{"formula": "MgAu2F8", "sg": "C2/m", "case": "-3% biaxial strain in the (001) plane", "xc": "rVV10", "cell volume per atom [A^3/atom]": 14, "experiment": "unstrained MgAu2F8 (P21/c): volume = 14.02 Å³/atom (diffraction)"}
{"formula": "Te", "sg": "Cmmm", "xc": "rev-vdW-DF2", "cell volume per atom [A^3/atom]": 32, "experiment": "Te (P3121): volume = 33.94 Å³/atom (diffraction)"}
{"formula": "Ba", "sg": "Cmcm", "xc": "r2SCAN+D3(BJ)-ATM", "cell volume per atom [A^3/atom]": 63, "experiment": "Ba (Im-3m): volume = 62.50 Å³/atom (5 K, diffraction)"}
{"formula": "SnGe", "sg": "R-3m", "xc": "GAM", "cell volume per atom [A^3/atom]": 32}
{"formula": "GeSi2N4", "sg": "Fd-3m", "case": "at 2.5 GPa", "xc": "DFT (r2SCAN)", "cell volume per atom [A^3/atom]": 9}
{"formula": "orthorhombic Zr2Fe2Al", "sg": "No. 71", "xc": "DFT (r2SCAN)", "cell volume per atom [A^3/atom]": 16}
{"formula": "trigonal Ca2H2O2ClBr", "sg": "No. 156", "xc": "DFT (r2SCAN)", "cell volume per atom [A^3/atom]": 17}
{"formula": "hexagonal Hf5TiS6", "sg": "No. 189", "case": "(0001) biaxial strain, ε = +2%", "xc": "r2SCAN+SOC", "cell volume per atom [A^3/atom]": 17}